Calculated properties

Q: What does r²SCAN give for an In atom (neighbours O at 2.04, 2.06, 2.13, 2.20 and 2.23 Å; nearest metal Ga at 2.86 Å; 3.81 Å from the defect) at an O vacancy (charge +1; the missing O was bonded to 2 In and 2 Ga; nearest metals Ga at 1.9 Å, In at 2.1 Å, Ga at 2.5 Å, In at 2.6 Å and Ga at 3.4 Å) in amorphous InGaZnO4 of low density (5.53 g/cm³) (remark: not checked against measurements; a learned potential made the glass; this method's Ga and In couplings were 30 to 70% too small in two measured radicals; the isotropic part lacks core polarization; this form is never the stable one in HSE06)?
A: The isotropic ¹¹⁵In hyperfine coupling is 54.4 MHz, the principal ¹¹⁵In hyperfine value (smallest in size) is 53.5 MHz, the principal ¹¹⁵In hyperfine value (middle in size) is 53.8 MHz and the principal ¹¹⁵In hyperfine value (largest in size) is 55.9 MHz.

Task: estimate the r2SCAN+rVV10 result for Nb (single atom) / free-standing 1L h-BN with one V_B (at the top of the penetration barrier).
Answer: distance from the sheet's mid-plane 0.04 Å, Bader charge of Nb 1.62 e, Hirshfeld moment of Nb 0.00 μB, net spin moment 0 μB, shortest Nb-N distance 1.89 Å and shortest Nb-B distance 2.60 Å

Task: estimate the transition-state theory on r2SCAN+rVV10 result for the reaction O-H* + Hf(NO3)4 → O-Hf(NO3)3* + HNO3 at a full inhibitor layer of acetic acid (bound by AcOH + OH* → C2H3O2* + H2O; 3.4 per nm²), less one molecule per cell, on amorphous SiO2 surface with an OH density of 4.1 nm⁻² (10 Pa gas pressure, 1.45 nm² cell) (remark: not checked against measurements; one patch of a glass that a learned potential made; the slab has a lower form; with estimated vibrations).
Answer: log10 of the rate constant of desorption of the gaseous product in s⁻¹ (250 °C) 12.5 and log10 of the reaction probability per collision (250 °C) -1.4

Q: What does ωB97M-V/C-PCM//B3LYP-D4 give for the aqueous cleavage of the Ge-Ge bond of Ge(OH)2-Ge on an edge of a ten-atom cage cut from germanium and capped with H, as on a (100) face (a cluster model of germanium) by HF (1 M etchant, 3 more waters treated explicitly, associative channel) (remark: this method missed its lab check; ωB97M-V's barriers for Ge and SiGe are far above those from measured etch rates)?
A: The Gibbs energy barrier at 25 °C (largest rise from the reactants or any minimum reached first) is 127.9 kJ/mol and the log10 of the Eyring rate per bond in s⁻¹ (25 °C, 1 mol/L of etchant) is -9.6.

Task: estimate the ωB97M-V/SMD//B3LYP-D4 result for the aqueous oxidation of the Ge-Si bond of GeH2(OH)-SiH3 (a cluster model of SiGe) by H2O2 (3 further explicit waters, etchant at 1 mol/L, multistep oxidation) (remark: this method missed its lab check).
Answer: Gibbs energy of the reactant complex relative to the separated reactants (25 °C) 22.9 kJ/mol, Gibbs energy of the first transition state relative to the separated reactants (Si-O forms and 2 H transfers, 25 °C) 87.0 kJ/mol, Gibbs energy of the intermediate relative to the separated reactants (with the bond whole, 25 °C) 57.7 kJ/mol, Gibbs energy of the second transition state relative to the separated reactants (Ge-O forms, Ge-Si breaks, O-O breaks and 2 H transfers, 25 °C) 95.7 kJ/mol and Gibbs energy of the product complex relative to the separated reactants (25 °C) -431.3 kJ/mol

Task: estimate the r2SCAN+rVV10 result for SiHCl3 on a Ge(100)-(2×1) slab whose dimer atoms each carry one H (undissociated, 0.78 molecules/nm²).
Answer: shortest nonbonded distance from adsorbate Si to surface H 2.94 Å, largest change in Si-Cl bond length on adsorption 0.006 Å and largest change in Si-H bond length on adsorption 0.000 Å

Q: What does r2SCAN+rVV10 give for a single Cu adatom on Ru(0001) with 0.25 ML Ge substituted into the top layer (remark: not checked against measurements; the slab's magnetism may be an artefact; the added element's arrangement is assumed)?
A: The hopping diffusion barrier in the easiest direction is 0.313 eV.

Q: What does HSE give for interstitial H near the SiO2/Si(110) interface (depth 7.7 Å in Si (interface 1), bonded to 2 Si in charge state +1 and to 1 Si in charge state -1) (remark: one site in one model; this method missed its lab check)?
A: The transition level above valence band of Si (+1/-1) is 0.79 eV, the transition level below conduction band of Si (+1/-1) is 0.34 eV, the transition level above valence band of amorphous SiO2 (+1/-1) is 4.34 eV and the transition level below conduction band of amorphous SiO2 (+1/-1) is 3.13 eV.

Task: estimate the transition-state theory on ωB97M-V//r2SCAN+rVV10 result for the reaction NH3(g) → NH2* + H* (dissociative adsorption) at two top atoms that surface each other across a trough (bare Si and bare Si) on otherwise H-terminated Si(110) (1.25 nm² surface cell) (remark: r2SCAN+rVV10 missed its lab check on barriers).
Answer: log10 of the rate constant of crossing the barrier in s⁻¹ (from the adsorbed state, 400 °C) 11.2, log10 of the rate constant of crossing the barrier in s⁻¹ (from the adsorbed state, 600 °C) 11.7, log10 of the rate constant of crossing the barrier in s⁻¹ (from the adsorbed state, 800 °C) 11.9 and log10 of the rate constant of crossing the barrier in s⁻¹ (from the adsorbed state, 1000 °C) 12.1

Experimentally, NiI2 (R-3m) has an ordered moment of 1.6 μB (for Ni, at 4.2 K).
Q: What does r2SCAN+rVV10//rev-vdW-DF2 give for CdCl2-type NiI2 (remark: open d shells are described poorly without a U; only collinear orders in a small cell were searched)?
A: The net magnetic moment per formula unit is 0.00 μB and the largest atomic moment is 1.39 μB.

Task: estimate the rev-vdW-DF2 result for Mo(CH2CHCCH2) on Mo(110) (remark: a bond is so stretched that an adsorbate may be little more than its pieces; some starts fell apart, so it may be short-lived).
Answer: net Bader charge on the adsorbate -1.37 e, work function change on adsorption (one adsorbate per 1.12 nm²) -0.73 eV and highest harmonic wavenumber of the adsorbate 3020 cm-1

Task: estimate the PBE0-D3(BJ)/SMD//B3LYP-D4 result for the reaction SiH(OH)2-SiH3 + F⁻ (Si-Si cleavage, aqueous, Si cluster model) (1 M etchant, 3 more waters treated explicitly, associative channel) (remark: this method missed its lab check).
Answer: Gibbs energy barrier at 25 °C (largest rise from the reactants or any minimum reached first) 48.3 kJ/mol and log10 of the Eyring rate per bond in s⁻¹ (25 °C, 1 mol/L of etchant) 4.3

Q: What does harmonic transition-state theory on RPBE//rev-vdW-DF2 give for the reaction SiBr2Cl2* → SiBrCl2* + Br* on Si-terminated NbSi2(10-12) (remark: the reactant is unbound in this method, so this means little)?
A: The log10 of the forward rate constant in s⁻¹ (200 °C) is 6.4, the log10 of the forward rate constant in s⁻¹ (300 °C) is 7.5 and the log10 of the forward rate constant in s⁻¹ (400 °C) is 8.3.

Task: estimate the optB88-vdW//r2SCAN+rVV10 result for the reaction N-H* + EtI → N-C2H5* + HI (EtI = iodoethane) on non-crystalline Si3N4 with 4.3 surface NH2 and 4.3 surface NH per square nanometer (1.16 nm² supercell) (remark: not checked against measurements; its edge-sharing tetrahedra may be unusually reactive; one patch of a glass that a learned potential made; the slab has a lower form).
Answer: reaction energy (from the separated reactants to the separated products) 0.20 eV

Task: estimate the HSE result for monoclinic HfO2, space group P21/c, with Gd on 12.5% and Nb on 12.5% of cation sites (relaxed lattice parameters and positions (zero stress), one Hf24Gd4Nb4O64 SQS, no configurational averaging) (remark: not checked against measurements).
Answer: mean optical permittivity 4.40

Task: estimate the r2SCAN+rVV10 result for a free-standing (010) film of 6 cation layers cut from polar orthorhombic (Pca21) HfO2 (polar axis c, at -1.5% biaxial strain, bare) (remark: not checked against measurements).
Answer: effective coordination number in cation layer 1 (counted from the surface, mean of both faces) 5.1, effective coordination number in cation layer 2 (counted from the surface, mean of both faces) 6.0 and effective coordination number in cation layer 3 (counted from the surface, mean of both faces) 6.9

Task: estimate the RPBE result for the asymmetric 21.8° grain boundary (1 -5 3)/(1 -17 5) (Σ21) in fcc Rh (remark: not checked against measurements).
Answer: grain boundary energy 1.25 J/m²

Q: What does optB88-vdW//r2SCAN+rVV10 give for an inhibitor layer of butylphosphonic acid (bound by BuPO3H2 → PC4H10O3* + ½ H2) on clean Pt(111) surface (1.67 nm² supercell) (remark: r2SCAN+rVV10 missed its lab check on layers' densities and losses; the full layer is bonded otherwise than a lone molecule)?
A: The saturation coverage (until sites run out or further molecules gain over 0.6 eV less than the first) is 4.8 molecules per nm².

Task: estimate the PBEsol + non-self-consistent spin-orbit coupling on rescaled r2SCAN geometries result for an isolated 1.77 nm thick (001) slab of tetragonal NbAs [I41md] (12 atomic planes, different top and bottom terminations (top: Nb), ordered array of 8.3 H adatoms per nm² on the upper surface, at 300 K, current flow in the better-conducting in-plane ⟨100⟩ direction) (remark: not checked against measurements; functionals differ widely on its moments).
Answer: ballistic conductance per width (Fermi level shifted by -0.2 eV) 9.97 G₀/nm, ballistic conductance per width (Fermi level shifted by -0.1 eV) 10.0 G₀/nm, ballistic conductance per width (Fermi level shifted by +0.1 eV) 5.43 G₀/nm and ballistic conductance per width (Fermi level shifted by +0.2 eV) 3.61 G₀/nm

Task: estimate the HSE06 (partly with r2SCAN force constants) + T-matrix and Boltzmann transport result for the carbon monovacancy (V_C) in 3C-SiC (+2 charge state, excluding phonon scattering by free carriers) (remark: the same calculation in r2SCAN missed its lab check on dopants that give free carriers; the defect's scattering is probably a little low; may not be converged in the phonon mesh; from a small supercell, whose images affect the defect strongly; a lower structure may have been missed; this charge state may not be the stable one).
Answer: threshold defect concentration (lowering the lattice thermal conductivity at 300 K by 10%) 3.1e+18 cm⁻³ and threshold defect concentration (lowering the lattice thermal conductivity at 300 K by 50%) 6.3e+19 cm⁻³

Task: estimate the rev-vdW-DF2 result for Al adsorbed on free-standing monolayer 1T-ZrS2 (remark: a shallow level, mostly set by the cell's size; depends on the cell's size; such values missed their lab check).
Answer: transition level above valence band (+1/0) 0.94 eV, transition level below conduction band (+1/0) 0.20 eV and transition level relative to the vacuum level (+1/0) -5.66 eV

Task: estimate the transition-state theory with Eckart tunneling on ωB97M-V//ωB97X-D3(BJ) result for the gas-phase protolysis Mo(CH2CHCH2)Cp(CO)2 + HCl → MoCpCl(CO)2 + CH3CHCH2 (remark: this method missed its lab check on rates).
Answer: log10 of the reaction probability per collision (100 °C, high-pressure limit) -15.9, log10 of the reaction probability per collision (200 °C, high-pressure limit) -13.4, log10 of the reaction probability per collision (300 °C, high-pressure limit) -11.8 and log10 of the reaction probability per collision (400 °C, high-pressure limit) -10.7

Q: What does ωB97X-D3(BJ) give for the transition state of the gas-phase oxygen transfer Co(CO)3 + N2O → CoO(CO)3 + N2 (doublet path, step 2 of 2) (remark: spin-contaminated)?
A: The N-O distance (bond that the reaction breaks) is 1.50 Å, the N-O Mayer bond order (bond that the reaction breaks) is 0.78, the Co-O distance (bond that the reaction forms) is 1.85 Å and the Co-O Mayer bond order (bond that the reaction forms) is 0.70.

Task: estimate the PBEsol ΔSCF on r2SCAN+rVV10 geometries result for an N atom (in C9H17N2Zr; bonded to 2 C and Zr; accepting an H bond from O; one of 2 alike) of the adsorbed product of the step O-H* + ZrCp(NMe2)3 → O-Zr(C5H5)(NMe2)2* + HNMe2 on hydroxyl-covered hexagonal La2O3(0001) bearing 10.0 OH groups per square nanometer (areal coverage of 0.83 per square nanometer) (remark: not checked against measurements; one of several forms of this termination; the surface is metastable, as it has a lower form; the product may have lower forms; a little less sure, as it converged slowly).
Answer: core-level N 1s binding-energy shift (relative to N bonded to 2 C and Zr in gaseous ZrCp(NMe2)3) -1.87 eV

Task: estimate the r2SCAN-D4//PBE0-D3(BJ) result for the gas-phase reaction Y(MeCp)3 + NH3 → Y(MeCp)2(NH2) + MeCpH (remark: not checked against measurements).
Answer: reaction enthalpy at 298 K 74.7 kJ/mol

Task: estimate the r²SCAN result for wurtzite AlN with Sc on 8.33% of the cation sites (stress-free, one quasi-random Al44Sc4N48 cell).
Answer: longitudinal sound speed along c at open circuit 10.49 km/s

Q: What does DD-PBE0 on HSE06 geometries give for a nearest-neighbor Si_{Al}–V_{O} pair in alpha-Al2O3 [R-3c] (charge -2, spin 1/2, about C1 symmetry, nucleus: Al with 5 O at 1.88 to 2.06 Å, 2.29 Å from the atom with the most spin) (remark: the isotropic part lacks core polarization)?
A: The isotropic ²⁷Al hyperfine coupling a is 21.5 MHz and the axial ²⁷Al hyperfine coupling b (A∥ = a + 2b) is 3.70 MHz.

Task: estimate the PBE0-D3(BJ)/SMD//B3LYP-D4 result for the aqueous cleavage of the Si-O bond of Si(OH)2-O in the ring Si(OH)2O(Si(OH)2O)3 (a cluster model of SiO2) by water (3 further explicit waters, in pure water, an alternative to the lowest path found, associative path) (remark: this method missed its lab check).
Answer: Gibbs energy barrier at 25 °C (largest rise from the reactants or any minimum reached first) 86.8 kJ/mol

Q: What does rev-vdW-DF2 give for a bilayer of GaSe-type In2SSe (S-In-In-Se from the bottom) on InSe in AbbA CaaC stacking (stacking notation starts at the bottom, capitals mark anions, common in-plane lattice imposed on the layers) (remark: not checked against measurements)?
A: The valence band maximum relative to the vacuum above is -5.834 eV and the conduction band minimum relative to the vacuum above is -4.830 eV.

Task: estimate the harmonic transition-state theory on r2SCAN+rVV10//rev-vdW-DF2 result for the reaction CO* → C* + O* on N/Ti-terminated TiN(100) (remark: the same calculation in rev-vdW-DF2 missed its lab check on barriers).
Answer: log10 of the forward rate constant in s⁻¹ (200 °C) -4.2, log10 of the forward rate constant in s⁻¹ (300 °C) -1.5, log10 of the forward rate constant in s⁻¹ (400 °C) 0.4, log10 of the backward rate constant in s⁻¹ (300 °C, per site at unit coverages) 2.6 and log10 of the reaction probability per collision from the gas (300 °C) -9.1

Q: What does PBE0-D3(BJ) give for gaseous In(nPr)Cl2?
A: The dipole moment is 4.34 D, the HOMO energy is -8.12 eV, the calculated HOMO-LUMO gap is 6.51 eV, the zero-point energy is 250.6 kJ/mol, the standard entropy at 298 K is 418 J/(mol K) and the harmonic wavenumber of the strongest infrared band is 360 cm-1.

Q: What does harmonic transition-state theory on rev-vdW-DF2 give for CH3CH2C(ads) → CH3CHC(ads) + H(ads) on Al-terminated Al3Ti(110) (remark: this method missed its lab check on barriers)?
A: The log10 of the forward rate constant in s⁻¹ (200 °C) is 7.7, the log10 of the forward rate constant in s⁻¹ (300 °C) is 8.5, the log10 of the forward rate constant in s⁻¹ (400 °C) is 9.1 and the log10 of the backward rate constant in s⁻¹ (300 °C, per site at unit coverages) is 10.1.